Computed values

Q: What does SevenNet-0 (machine-learned potential) give for Heusler Ni2CuSn?
A: The volume per atom is 13.3 Å³ per atom.
When it is measured, the volume is 13.05 Å³/atom (diffraction).

Task: estimate the PBEsol result for Hg1 Li2 S1 Se3 Si1 in Cm (Cm-ordered, unlike-pair fraction 67%).
Answer: volume per atom 22.9 Å³ per atom

Q: What does PET-OMat-S+D3(BJ) (machine-learned potential) give for C6HCl2N3O6 in C2 (pressure: 1.5 GPa)?
A: The volume per atom is 12.1 Å³ per atom.

Task: estimate the PBEsol+U result for O5 Pb2 Ti2 in P4/mmm.
Answer: volume per atom 13.7 Å³ per atom

Q: What does r2SCAN give for Ni2 Si6 Ti1 in P-3m1 (-3% isotropic strain within the (0001) plane)?
A: The volume per atom is 13.5 Å³ per atom.

Task: estimate the r²SCAN+D3(BJ) result for tellurite (tellurium(IV) oxide) (pressure: 2 GPa).
Answer: volume per atom 14.5 Å³ per atom
When TeO2 (Pbca) at ambient pressure is measured, the volume is 15.36 Å³/atom (diffraction).

Task: estimate the PBEsol result for Al3 As2 In1 N2 in Cm (pressure: 3 GPa).
Answer: volume per atom 16.4 Å³ per atom

Q: What does PET-OMat-S (machine-learned potential) give for Co1 Fe1 Zr4 in I422?
A: The volume per atom is 18.6 Å³ per atom.

Q: What does GFN1-xTB (tight binding) give for SiGeC2 in P3m1?
A: The volume per atom is 11.8 Å³ per atom.

Q: What does r2SCAN give for As4 Cd1 Cu1 Ge2 in I-4 (+2.4% isotropic strain within the (001) plane)?
A: The volume per atom is 23.6 Å³ per atom.

Q: What does SevenNet-0 (machine-learned potential) give for Cd3 Mg2 Se6 Zn1 in P2/m?
A: The volume per atom is 23.1 Å³ per atom.

Task: estimate the BEEF-vdW result for F2 H4 O2 Zn1 in C2/m.
Answer: volume per atom 9.2 Å³ per atom

Task: estimate the PBEsol result for Ag5Si in C2/m.
Answer: volume per atom 16.3 Å³ per atom

Q: What does PBEsol give for C1 Hf3 N2 Nb1 in Imm2?
A: The volume per atom is 12.9 Å³ per atom.

Task: estimate the PBEsol+D3(BJ) result for AgBC4N4 in P-43m.
Answer: volume per atom 18.0 Å³ per atom

Q: What does SevenNet-l3i5 (machine-learned potential) give for O8 Zn2 Zr3 in C2/m?
A: The volume per atom is 13.3 Å³ per atom.

Task: estimate the PET-MAD-S 1.6+D3(BJ) (machine-learned potential) result for Br1 C3 N1 in P2_1/m (pressure: 2 GPa).
Answer: volume per atom 16.4 Å³ per atom

Q: What does PBEsol give for Be1 Mg1 O4 Zn2 in I-42m?
A: The volume per atom is 10.4 Å³ per atom.

Task: estimate the HSE06 result for Hf3 In1 P1 in Cmcm.
Answer: volume per atom 20.8 Å³ per atom

Task: estimate the PBEsol result for Cu5 Nb1 Ru1 W1 in Pmm2.
Answer: volume per atom 13.1 Å³ per atom

Task: estimate the PBEsol result for Au2 Mo1 Nb2 in I4/mmm.
Answer: volume per atom 16.7 Å³ per atom

Task: estimate the rMS-RPBEl result for ordered PbTe0.75Se0.25 in Pm-3m.
Answer: volume per atom 33.5 Å³ per atom

Q: What does PBEsol give for ordered NiSi0.5Ge0.5 in Fm-3m (pressure: 8 GPa)?
A: The volume per atom is 11.3 Å³ per atom.

Q: What does vdW-DF-cx give for SnS in P-6m2?
A: The volume per atom is 24.4 Å³ per atom.
As measured, SnS (Pnma) has a volume of 24.31 Å³/atom (diffraction).